When tetragonal CoPd₅Te (space group P4/mmm) is calculated with r2SCAN, the volume per atom is 16.6 Å3/atom.
When monoclinic Ti₂O₃ (space group C2/c) is calculated with r²SCAN+U, the volume per atom is 10.8 Å3/atom. Experiment gives Ti2O3 (R-3c) a volume of 10.44 Å³/atom (diffraction).
We ran r²SCANh on Sr3Nb2O8 (space group R-3m) (remark: the crystal is unstable) and found that its driving force (−ΔE) for reaction with solid Si is 2.62 eV per Si atom.
We ran HSE06 on hexagonal GdBiO₃ (space group P6₃/mmc) and found that its calculated electronic band gap is 1.63 eV. Experiment gives GdBiO3 (fluorite-type cubic, Fm-3m) a band gap of 2.25 eV (powder, UV-Vis diffuse reflectance).